Computed values

CrMoCN (P3m1), (11-20) surface, 7.0 Å film by MACE-MPA-0 (machine-learned potential) → surface energy 2.31 J/m2
trigonal BaSr2Fe2SnO9 (P-3m1) by MACE-MPA-0 (machine-learned potential) → elastic constant C44 64.41 GPa, highest zone-centre vibration of the computed cell 639.9 cm⁻¹, Poisson's ratio (Hill average) 0.272, longitudinal speed of sound in a polycrystal 6.123 km/s, transverse speed of sound in a polycrystal 3.427 km/s, elastic Debye temperature 482.8 K
tetragonal lutetium(III) phosphate (P4/nbm) by MACE-MPA-0 (machine-learned potential) → volume 10.6 Å³/atom; vs expt.: LuPO4 (I41/amd): volume = 11.40 Å³/atom (diffraction)
orthorhombic HfCoSi (010) (Pnma), 7.6 Å thick film by DFT-LDA → density of states within about 0.2 eV of the Fermi level 0.759 states/eV per atom
GaAl3SbPAs2 (Amm2) by r2SCAN meta-GGA → hole mass (harmonic mean over directions) 0.201 m_e, shear modulus (Hill average) 43.23 GPa, Young's modulus (Hill average) 108.0 GPa, energy of mixing from GaAl3P2As2 and GaAl3Sb2As2 in the Amm2 structure 13.00 meV/atom, Poisson's ratio (Hill average) 0.250, Vickers hardness (empirical estimate) 6.527 GPa
Sb4SeTe5, neutral Sb-on-Te antisite (Sb_Te) (site 1 of 3) in a sheet, supercell of 20 atoms by DFT (PBEsol) (remark: doubtful) → work function 4.96 eV
orthorhombic cobalt monosilicide (Pnma) by HSE06 hybrid DFT → net moment 0.30 μB/atom
monoclinic Au2Pd3Sn2 (001) (C2/m), 13.1 Å thick film by r2SCAN meta-GGA → calculated band gap 0.00 eV